MoAlB (Cmcm): calculated and measured properties

Volume. Calculations give 12.3 Å³/atom with PBE. Experiment gives 11.61 Å³/atom (diffraction).

Formation energy. Calculations give -0.057 eV/atom with PBE. In the lab it is -132 kJ/mol, or -0.456 eV/atom (formation enthalpy, layered orthorhombic MoAlB, ceramic, 298 K, thermal analysis and calorimetry with literature data for MoB and Al).

Density. Calculations give 6.02 g/cm³ with PBE. In the lab it is 6.373 g/cm³.